First-principles data

Formula  Space group  System  experiment  Theory  Remark  Calculated bandgap energy [eV]
IrCo2Pt (100) surface  I-4m2, tetragonal  5.5 Å film  -  DFT-PBEsol  -  0.00
Si2GeSn (11-20) surface  P3m1, trigonal  4.1 Å film, hydrogen-capped  -  DFT-PBEsol  -  2.45
TiSiC2 (11-20) surface  P3m1, trigonal  6.5 Å film  -  HSE03  -  1.37
α-NaFeO2-type KBiS2 (11-20) surface  -  12.3 Å film  bulk KBiS2 (R-3m): band gap 1.55 eV (powder, diffuse reflectance)  HSE06@PBE  -  2.51
Sn3SSeTe (11-20) surface  P3m1, trigonal  6.4 Å film  -  hybrid DFT (HSE06)  -  0.79
InAl3As4  P-43m, cubic  -  -  hybrid DFT (HSE06)  -  1.99
Li2HOI (001) surface  Pnma, orthorhombic  6.6 Å film  -  hybrid DFT (HSE06)  -  4.91
GaAlPSb (11-20) surface  R3m, rhombohedral  4.1 Å film  -  HSE06@PBE  -  2.32
SrCdSnH2  P3m1  -  -  RPBE  -  0.00
orthorhombic InS  -  -  band gap 1.9 eV (orthorhombic)  GW (G₀W₀@PBE)  -  1.53
tetragonal SrSnO3  I4/mcm  -  SrSnO3 (Pnma): band gap 4.1 eV  PBE0@PBE  -  3.75
Ga3PAs2 (10-10) surface  P6_3mc, hexagonal  3.4 Å film  -  HSE06@PBE  -  2.63
SnGeSeTe  Pm, monoclinic  2D sheet, 2 layers  -  HSE06@PBE  -  1.03
SnBiSbTe4  R3m, rhombohedral  2D sheet, 2 layers  -  HSEsol  -  0.65
Li2KAgF4  I-4  -  -  DFT-PBE  -  2.64
zincblende CdS  -  -  band gap 2.42 eV (sphalerite, 298 K)  PBE0  -  2.79
Ga4AlAs5  I-4, tetragonal  -  Al0.2Ga0.8As (alloy, F-43m): band gap 1.7 eV (film, host layers of quantum well solar cell)  DFT-PBE  -  0.68
arsenopyrite FeAsS (010) surface  -  5.6 Å film  bulk FeAsS (P21/c): band gap 0.78 eV  DFT-PBE  doubtful  0.30
GeHfO3  -  2D sheet  -  PBE0@PBE  -  4.78
cubic BaZrO3  -  -  band gap 4.74 eV (cubic perovskite, UV-visible transmittance)  r²SCANh  -  4.63
HfSi  -  (100)-oriented slab, about 14 Å thick, with Zr for the outermost Hf  -  DFT (r2SCAN)  -  0.00
VPBr  P6_3mc, hexagonal  2D sheet, 2 layers  -  PBE+D3(BJ)  -  0.00
Ga3AlIn2N6 (10-10) surface  P31m, trigonal  9.9 Å film  -  optB88-vdW  -  1.29
B1 SrO (001) surface  -  15.6 Å film  bulk SrO (NaCl type, Fm-3m): band gap 6.0 eV (approximate)  hybrid DFT (HSE06)  -  3.41